- AgYHfMg (P4mm, tetragonal): PET-MAD-S 1.6 (machine-learned potential) cell volume per atom 22.9 Å^3/atom
- Mo5WN3 (P3m1, trigonal), +1% isotropic strain within the (0001) plane: r2SCAN+SOC cell volume per atom 12.1 Å^3/atom
- Mg2SnF6 (P-62m, hexagonal), +1% strain applied along the [0001] axis: GGA-PBEsol lattice parameter a 5.089 Å, c lattice constant 5.461 Å, density 3.814 g/cm3, average nearest-neighbour interatomic distance 2.055 Å, shortest center-to-vertex distance in the Sn coordination polyhedron 2.445 Å, maximum first-shell bond length around tin 2.445 Å
- AuBaSeF (P4/nmm, tetragonal), lattice fixed to that of BaAgSeF: HSE CBM effective mass 0.32 mₑ
- ordered Sr0.8Ba0.2O (I4/m, tetragonal): WC calculated lowest direct band-gap energy E_dir 2.497 eV
- ordered Cd0.5Hg0.5Se0.5Te0.5 (P3m1, trigonal): Stillinger-Weber (force field) (remark: without LO-TO splitting) ω_max(Γ) 239 cm-1
- IrAlF6 (R-3): GGA-PBEsol calculated lowest direct band-gap energy E_dir 2.121 eV
- Mo2Mn5 (I4/mmm, tetragonal): PET-OMat-S (machine-learned potential) enthalpy of formation 0.11 eV atom⁻¹
- Ca5Se2I6 (C2/m): LDA (remark: doubtful: it includes the strain energy of another functional's geometry) enthalpy of formation -1.94 eV atom⁻¹
- CoSr3C3P2N (Pm, monoclinic): GGA-PBEsol calculated band gap Eg 0.39 eV
- C4N5Te3 (P-1), at 4.5 GPa: HSE06+D3(BJ) calculated band gap Eg 0.00 eV
- alpha-PbO2 (Pbcn), -1.6% uniaxial strain along [001]: r²SCAN lattice parameter a 5.102 Å, cell parameter along the b axis 5.964 Å, c lattice constant 5.401 Å, density 9.668 g/cm3, average nearest-neighbour interatomic distance 2.138 Å, shortest center-to-vertex distance in the O coordination polyhedron 2.138 Å [experimental value: PbO2 (Pbcn): a = 4.948, b = 5.951, c = 5.497 Å (diffraction, on the paper's own axes); unstrained PbO2 (α, columbite, Pbcn): density 9.8 g/cm³ (X-ray density)]
- Hf2TiS2Se4 (P3m1, trigonal), pressurized to 0.5 GPa: r2SCAN+rVV10 lattice parameter a 3.642 Å, c lattice constant 17.95 Å, density 6.323 g/cm3, average nearest-neighbour interatomic distance 2.572 Å, mean bond length between the Hf site and its 6 nearest neighbours 2.619 Å
- CuAu-ordered copper indium disulfide (P-4m2, tetragonal): GGA-PBEsol enthalpy of formation -0.51 eV atom⁻¹ [experimental value: CuInS2 (I-42d): formation enthalpy -221.7 kJ/mol]
- willemite-type zinc orthogermanate: B3LYP calculated lowest direct band-gap energy E_dir 4.176 eV [experimental value: band gap 4.9 eV (300 K)]
- M-type lutetium orthotantalate: r²SCAN cell volume per atom 11.9 Å^3/atom [experimental value: LuTaO4 (P2/c): volume 11.92 Å³/atom (diffraction)]